Simulation summary

According to DFT-r2SCAN, Mg₂Ge₃O₈ (P6₃mc, No. 186) has an atomic volume of 10.3 A^3/atom.

According to B3LYP, Y₂ScN₃ (C2/m, No. 12) has an atomic volume of 13.8 A^3/atom.

At the DFT-HSE06 level, ZnInAlS4 (I-4) shows an atomic volume of 23.0 A^3/atom.

At the DFT-PBEsol level, WPd2 (Immm) shows an atomic volume of 14.6 A^3/atom.

At the DFT-r2SCAN level, Sc₁₁Se₁₂ (Cmmm, No. 65) shows an atomic volume of 21.1 A^3/atom.

According to r2SCANh, ordered ZnGe₀.₅Si₀.₅P₂ (I-4, No. 82) has an atomic volume of 19.4 A^3/atom.

At the r2SCAN+D4 level, Bi₃TeS₂ (P-3m1, No. 164) shows an atomic volume of 30.1 A^3/atom.

At the DFT-r2SCAN level, TiV₆Mo₅ (Cmmm, No. 65) shows an atomic volume of 14.4 A^3/atom.

At the DFT-HSE06 level, Zn₂ZrO₄ (P4₃22, No. 95) shows an atomic volume of 11.9 A^3/atom.

According to PBE0, Na3Sr2TaO6 (Fddd) has an atomic volume of 14.2 A^3/atom.

According to DFT-r2SCAN, Lu₃Co₁₁B₄ (P6/mmm, No. 191) has an atomic volume of 11.5 A^3/atom.

At the DFT-r2SCAN level, TiW4 (C2/m) shows an atomic volume of 15.9 A^3/atom.

According to rev-vdW-DF2, CaGaGe (P3m1, No. 156) has an atomic volume of 22.4 A^3/atom. In the lab, CaGaGe (P63/mmc) shows a volume of 22.31 Å³/atom (diffraction).

At the DFT-r2SCAN level, B2 W₀.₅Mo₀.₅ shows an atomic volume of 15.8 A^3/atom.

At the DFT-r2SCAN level, Y₂Ge₃ (Immm, No. 71) shows an atomic volume of 21.8 A^3/atom.

At the DFT-PBEsol level, TiTaN (P3m1) shows an atomic volume of 12.6 A^3/atom.